{"formula": "Li2RuIrNi2Ga2", "sg": "P-4m2", "case": "2 + 2 superlattice", "xc": "r²SCAN", "density [g/cm³]": 9.665, "mean distance to the nearest neighbour [Å]": 2.499, "lattice constant a [Å]": 4.090, "lattice constant c [Å]": 11.59, "mean distance from Ir to its 8 nearest neighbours [Å]": 2.508, "mean distance from Ru to its 8 nearest neighbours [Å]": 2.503}
{"formula": "Sc2Ag2Cu2InGa", "sg": "P-4m2", "case": "3 + 3 superlattice", "xc": "PET-MAD-S 1.6 (machine-learned potential)", "volume [Å³ per atom]": 16.9}
{"formula": "Ti3Te2Se", "sg": "R32", "xc": "HSE06", "calculated band gap [eV]": 0.00}
{"formula": "TiNb2Cd", "sg": "P42/mmc", "xc": "PBEsol", "density of states within about 0.4 eV of the Fermi level [states/eV per atom]": 1.243}
{"formula": "Rb2Pt3Se2S2", "sg": "Fmm2", "case": "1 + 1 superlattice", "xc": "MS2", "hole mass (harmonic mean over directions) [m_e]": 0.993}
{"formula": "W2Rh4CuNi", "sg": "P4/mmm", "case": "1 + 1 superlattice", "xc": "AM05", "remark": "doubtful: it includes the strain energy of another functional's geometry", "energy of formation [eV per atom]": -0.16}
{"formula": "Sr2LiAgIn4Sn2", "sg": "Aem2", "case": "2 + 2 superlattice", "xc": "r²SCAN+SOC", "calculated band gap [eV]": 0.00}
{"formula": "W2Ag2CuAl3", "sg": "P4mm", "xc": "PET-MAD-S 1.6 (machine-learned potential)", "shear modulus (Hill average) [GPa]": 56.87, "Young's modulus (Hill average) [GPa]": 152.8, "elastic constant C11 [GPa]": 228.0, "elastic constant C12 [GPa]": 162.5, "elastic constant C13 [GPa]": 111.7, "elastic constant C33 [GPa]": 239.2}
{"formula": "ε-titanium monoxide", "xc": "rSCAN", "calculated band gap [eV]": 0.00}
{"formula": "PdGa", "sg": "Pm-3m", "xc": "HSE06", "calculated band gap [eV]": 0.00}
{"formula": "Hf2ZrTiN2", "sg": "Pm", "case": "1 + 1 superlattice", "xc": "r²SCAN+SOC", "remark": "doubtful: it includes the strain energy of another functional's geometry", "energy of formation [eV per atom]": -1.34}
{"formula": "Rh4Cu", "sg": "I4/mmm", "xc": "PBEsol", "volume [Å³ per atom]": 13.1}
{"formula": "CoNi4Ir7", "sg": "Cmmm", "xc": "HSE06", "calculated band gap [eV]": 0.00}
{"formula": "BaAu2Al2", "sg": "P4/nmm", "xc": "r²SCAN", "density of states within about 0.4 eV of the Fermi level [states/eV per atom]": 0.544}
{"formula": "SrNiPtGe", "sg": "P2/m", "case": "1 + 1 superlattice", "xc": "PET-OMat-S (machine-learned potential)", "volume [Å³ per atom]": 21.2}
{"formula": "CuIrAl10", "sg": "Pmmm", "case": "1 + 1 superlattice", "xc": "r²SCAN", "energy of formation [eV per atom]": -0.21}
{"formula": "HfTiWAl2Ga", "sg": "P2/m", "case": "2 + 2 superlattice", "xc": "PET-OMat-S (machine-learned potential)", "energy of formation [eV per atom]": -0.29}
{"formula": "MoW", "sg": "P4/nmm", "case": "2 + 2 superlattice", "xc": "r²SCAN", "density of states within about 0.4 eV of the Fermi level [states/eV per atom]": 0.530, "shear modulus (Hill average) [GPa]": 142.2, "Young's modulus (Hill average) [GPa]": 367.8, "Poisson's ratio (Hill average)": 0.293, "longitudinal speed of sound in a polycrystal [km/s]": 5.744, "transverse speed of sound in a polycrystal [km/s]": 3.107}
{"formula": "LaPdAl2", "sg": "Cmcm", "xc": "r²SCAN", "volume [Å³ per atom]": 21.9}
{"formula": "D019 trititanium aluminide", "xc": "r²SCAN", "volume [Å³ per atom]": 16.6, "experiment": "volume = 16.72 Å³/atom (300 K, diffraction)"}
{"formula": "WMoRu2", "sg": "P4/mmm", "xc": "LDA", "remark": "doubtful: it includes the strain energy of another functional's geometry", "energy of formation [eV per atom]": 0.07}
{"formula": "SrMg2InO", "sg": "P4/mmm", "xc": "r²SCAN", "volume [Å³ per atom]": 20.6}
{"formula": "Ta2NiIrP2", "sg": "Pmn21", "case": "2 + 2 superlattice", "xc": "PBEsol+DMFT", "largest lasting moment of a d shell in the paramagnet [μB]": 0.038, "largest instantaneous moment of a d shell [μB]": 0.989, "mass enhancement of the quasiparticles": 1.054}
{"formula": "W2IrRh", "sg": "Pmma", "case": "2 + 2 superlattice", "xc": "PET-OMat-S (machine-learned potential)", "energy of formation [eV per atom]": -0.24}
{"formula": "MoMnCoGa", "sg": "F-43m", "xc": "PBEsol", "density of states within about 0.4 eV of the Fermi level [states/eV per atom]": 0.846, "spin polarisation near the Fermi level [%]": 37.59, "largest spin moment on one atom [μB]": 0.764}
{"formula": "Ta2NiRh", "sg": "Pmm2", "case": "1 + 1 superlattice", "xc": "r²SCAN", "density [g/cm³]": 14.49, "mean distance to the nearest neighbour [Å]": 2.681, "lattice constant a [Å]": 2.784, "lattice constant b [Å]": 4.529, "lattice constant c [Å]": 4.756, "mean distance from Rh to its 12 nearest neighbours [Å]": 2.765}
{"formula": "HfZrCN", "sg": "P-6m2", "case": "2 + 2 superlattice", "xc": "RPA@r²SCAN", "energy of formation [eV per atom]": -1.42}
{"formula": "Nb4Ru2Co3Pt3", "sg": "R-3m", "case": "2 + 2 superlattice", "xc": "PBEsol", "density [g/cm³]": 12.62, "mean distance to the nearest neighbour [Å]": 2.568, "lattice constant a [Å]": 4.994, "lattice constant c [Å]": 48.84, "mean distance from Co to its 6 nearest neighbours [Å]": 2.460, "mean distance from Pt to its 6 nearest neighbours [Å]": 2.533}
{"formula": "IrCoGe", "sg": "P4/nmm", "xc": "LDA", "remark": "doubtful: it includes the strain energy of another functional's geometry", "energy of formation [eV per atom]": -0.06}
{"formula": "MgHfZr", "sg": "P21/m", "case": "2 + 2 superlattice", "xc": "PBEsol", "density of states within about 0.4 eV of the Fermi level [states/eV per atom]": 0.759, "shear modulus (Hill average) [GPa]": 46.96, "Young's modulus (Hill average) [GPa]": 116.9, "Poisson's ratio (Hill average)": 0.245, "longitudinal speed of sound in a polycrystal [km/s]": 4.367, "transverse speed of sound in a polycrystal [km/s]": 2.539}
{"formula": "Sr2Y2CuAgSeSTe4", "sg": "Amm2", "case": "1 + 1 superlattice", "xc": "PBEsol", "volume [Å³ per atom]": 26.5}
{"formula": "SrCaRh2O2", "sg": "Pmmm", "case": "2 + 2 superlattice", "xc": "r²SCAN", "density [g/cm³]": 6.057, "mean distance to the nearest neighbour [Å]": 2.151, "lattice constant a [Å]": 3.880, "lattice constant b [Å]": 3.912, "lattice constant c [Å]": 13.20, "mean distance from Ca to its 4 nearest neighbours [Å]": 2.492}